Simulation summary

PBEsol run on ordered ZnTe₀.₂₅Se₀.₇₅ (space group R3m) (remark: without LO-TO splitting) finished: highest-frequency Γ mode without LO–TO splitting = 234 1/cm
LDA run on spherocobaltite (CoCO₃), ferromagnetic finished: ΔEf = -1.3 eV per atom; vs experiment: CoCO3 (R-3c): formation enthalpy = -172.7 kcal/mol, or -1.498 eV/atom (298 K)
r2SCAN run on TlNiVO₄ (space group Pnma) finished: maximum spin magnetic moment on a single atom = 1.610 μB
PBEsol run on cubic CsPbCl3 (space group Pm-3m) finished: cell volume per atom = 35 Å^3/atom; vs experiment: volume = 35.22 Å³/atom (diffraction)
SCAN run on HfCrTiN₃ (space group P3m1) (remark: not the ground state) finished: magnetic moment = 0.3 μ_B/atom
vdW-DF-cx run on Mo₂PSe₂ (space group R3̄m) finished: DOS near EF (about ±0.2 eV) = 0.824 states/eV per atom
rigid-ion Morse (force field) run on TiSiO₄ (space group P2), biaxially strained by -1.5% in the (001) plane finished: cell volume per atom = 15 Å^3/atom
vdW-DF2 run on KCuMoN₂ (space group P4̄m2), under uniaxial strain of -0.5% in the [100] direction finished: theoretical energy gap = 0.0 eV
PBE+U run on ordered Mg₀.₅Zn₀.₅O (space group P3m1), ordered P3m1 structure with 12% unlike-atom pairs (remark: doubtful: it includes the strain energy of another functional's geometry) finished: total energy with respect to the P3m1 configuration with 25% unlike-atom pairs = 1.202 meV per atom
PBE run on Sn₃S₂Se₄, atomically thin sheet (remark: doubtful) finished: ionization potential (IP) = 6.2 eV
GLLB-SC run on BiSbTe₃ (space group R3m), +1.5% strain along the [112̄0] axis, no transverse cell relaxation finished: theoretical energy gap = 0.3 eV
PBEsol run on InScZnO4 (space group R3m), +2% uniaxial strain along [11-20], other dimensions held finished: effective mass of electrons = 0.25 m₀
PBE run on ZrVSiGe (space group Pmm2) finished: ΔEf = -0.4 eV per atom
SevenNet-l3i5+D3(BJ) (machine-learned potential) run on Ge₃As₄ (space group I4̄3d), biaxially strained by +0.8% in the (001) plane finished: cell volume per atom = 22 Å^3/atom
PBE run on Mg₅CdO₆ (space group C2/m) finished: ρ = 4.423 g/cm^3, mean nearest-neighbour distance = 2.129 Å, unit-cell parameter a = 16.03 Å, b lattice parameter = 3.068 Å, unit-cell parameter c = 5.341 Å, β (conventional cell) = 109.4 °
GLLB-SC run on Sn2S3Se, sheet, +6% uniaxial strain along a shortest lattice vector finished: theoretical direct band gap = 2.101 eV